PBE predicts that the sodium oxide NaO in P$\bar{6}$2m ((11$\bar{2}$0) biaxial strain, ε = -1.6%) has an ε$_{⊥}$ (normal to the (11$\bar{2}$0) plane) of 0.889 %.
PBEsol gives the magnesium zinc oxide MgZn$_{5}$O$_{6}$ in R3 (remark: doubtful) an ε$_{s}$ of 9.2.
r2SCAN predicts that ordered Mg$_{0.5}$Cd$_{0.5}$Se$_{0.25}$Te$_{0.75}$ in Cm (under uniaxial strain of -0.8% in the [001] direction) has a cell volume per atom of 32.5 Å^3/atom.
HSE06@PBE gives ordered CdS$_{0.25}$Se$_{0.25}$Te$_{0.5}$ in Pm (2 GPa) a theoretical direct band gap of 0.827 eV.
PBEsol predicts that Os in P6$_{3}$/mmc ((11$\bar{2}$0) biaxial strain, ε = +1%) has a cell volume per atom of 14.2 Å^3/atom. Experiment gives unstrained Os (P63/mmc) a volume of 13.98 Å³/atom (diffraction).
PBE predicts that the potassium lanthanum chromium oxide KLaCrO$_{4}$ in Cmmm (FM state) has a theoretical band gap E$_{g}$ of 0.00 eV.
PBE gives ordered CdSe$_{0.4}$Te$_{0.6}$ in I$\bar{4}$m2 (3 GPa) a cell volume per atom of 31.4 Å^3/atom.
HSE06 gives Y2ScAlN4 in R-3m (+0.5% biaxial strain in the (10-10) plane) a theoretical direct band gap of 2.380 eV.
SevenNet-l3i5 (machine-learned potential) gives NbTa$_{2}$PN$_{2}$ in Pm a formation enthalpy of -0.88 eV/atom.
PW91 gives the titanium tantalum niobium nitride TiTa$_{2}$NbN$_{4}$ in P2/m a formation enthalpy of -1.38 eV/atom.
PET-OMat-S (machine-learned potential) predicts that the lead silicide Pb$_{3}$Si$_{5}$ in Pmm2 ((001) biaxial strain, ε = +2%) has a cell volume per atom of 27.9 Å^3/atom.
rev-vdW-DF2 predicts that PbGe$_{5}$C$_{2}$ in P3m1 has a DOS near E$_{F}$ (about ±0.2 eV) of 0.221 states/eV per atom.
PBEsol gives BaCoF4 in Cmc21 (+1% biaxial strain in the (001) plane) a magnetization M of 0.50 μ_B/atom.
GW (G0W0@PBE) gives the barium titanium oxide BaTiO$_{3}$ in Amm2 (under uniaxial strain of +4.5% in the [100] direction) a theoretical direct band gap of 3.937 eV. In experiments on unstrained BaTiO3 (tetragonal, P4mm), the smallest direct gap is 3.05 eV (single crystal, 298 K, from k^2 extrapolation, optical absorption edge).
PBE gives Pb2WMoO8 in I-4 an a of 5.527 Å, a c-axis length of 12.27 Å, a D$_{calc}$ of 7.285 g/cm³, a mean NN distance of 1.941 Å, a shortest W nearest-neighbour distance of 1.808 Å and a distance from W to its farthest first-shell neighbor of 1.808 Å. In the lab, PbMo0.5W0.5O4 (alloy, tungstenian wulfenite (chillagite), I41/a) shows a density of 7.5 g/cm³ (single crystal, natural mineral, specific gravity, W:Mo about 1:1).
r2SCAN gives Ag5CuSn2 in Pmm2 (-3% biaxial strain in the (100) plane) a DOS near E$_{F}$ (about ±0.2 eV) of 0.258 states/eV per atom.
MACE-MPA-0 (machine-learned potential) gives spinel CdIn2Se4 in Fd-3m a formation enthalpy of -0.55 eV/atom.
r2SCAN gives the strontium titanium tin oxide Sr$_{2}$TiSnO$_{6}$ in P4/mmm (8 GPa) a relative volume change of -4.047 %.
HSE06@PBE gives ordered Hf$_{0.75}$Zr$_{0.25}$O$_{2}$ in P$\bar{4}$m2 a theoretical direct band gap of 6.434 eV.
PET-MAD-S 1.6 (machine-learned potential) predicts that AgCuIn2 in Pmm2 has a lowest zone-center optical phonon frequency (negative if imaginary) of 41.84 cm⁻¹.
LDA gives rock-salt PbTe in Fm$\bar{3}$m ((111) biaxial strain, ε = +1.6%) a cell volume per atom of 33.1 Å^3/atom. When unstrained PbTe (Fm-3m) is measured, the volume is 29.18 Å³/atom (diffraction).
PBE gives the barium lead zirconium oxide BaPbZr$_{2}$O$_{6}$ in Amm2 a conduction-band effective mass of 0.67 m_0.
WC gives the calcium barium sulfide Ca$_{3}$BaS in Pm$\bar{3}$m a DOS near E$_{F}$ (about ±0.2 eV) of 1.041 states/eV per atom.
PBEsol predicts that the manganese nickel hydride MnNiH$_{4}$ in P4/mmm (remark: doubtful: a reported test of magnetic order or of stability may not show what is said of it) has a magnetization M of 0.44 μ_B/atom.